Computed values

We ran LDA on AgCu4S4 in P-3m1 and found that its density of states within about 0.2 eV of the Fermi energy is 0.248 states/eV per atom. We ran PBEsol on BaHfAs2O8 in P-3m1 and found that its heat of formation is -2.27 eV atom⁻¹. We ran LAK on Hf3PdCoAgAl3 in P-6 and found that its density of states within about 0.2 eV of the Fermi energy is 0.388 states/eV per atom. We ran PBEsol on MoNi7 in P-6m2 ((0001) in-plane biaxial strain of -0.5%) and found that its computed E_gap is 0.00 eV. We ran HSEsol on Pd2Se3 in R-3m and found that its computed E_gap is 0.00 eV. When Sn8Bi2AsP3 in Pm is calculated with r2SCAN+rVV10, the heat of formation is 0.04 eV atom⁻¹. When In2Al3N3P2 in R3m is calculated with MS0, the density of states within about 0.2 eV of the Fermi energy is 0.066 states/eV per atom. We ran PBEsol on 2H-InAgO2 and found that its atomic volume is 14.7 Å³/atom. Experiment gives InAgO2 (R-3m) a volume of 14.63 Å³/atom (diffraction). We ran PET-OMAD-S (machine-learned potential) on Re2GaC in P6_3/mmc and found that its C44 is 50.23 GPa, its Poisson's ratio (Hill) is 0.378, its isotropic aggregate VP is 4.867 km s⁻¹, its aggregate shear-wave velocity VS is 2.155 km s⁻¹ and its elastic Debye temperature θD is 314.0 K. When copper dioxide in R-3m is calculated with LDA, the density of states within about 0.2 eV of the Fermi energy is 0.843 states/eV per atom and the average Fermi velocity is 2.400 10⁵ m/s. When Ga3AlN4 in P3m1 (uniaxial strain ε = +1.6% along [0001]) is calculated with PBEsol, the hole effective mass (harmonic mean over directions) is 0.585 m_0, the E(ε) − E(0) is 3.006 meV atom⁻¹ and the uniaxial tensile stress (negative in compression) is 5.553 GPa. We ran PBEsol on TiTa2 in P6_3/mmc and found that its atomic volume is 18.3 Å³/atom.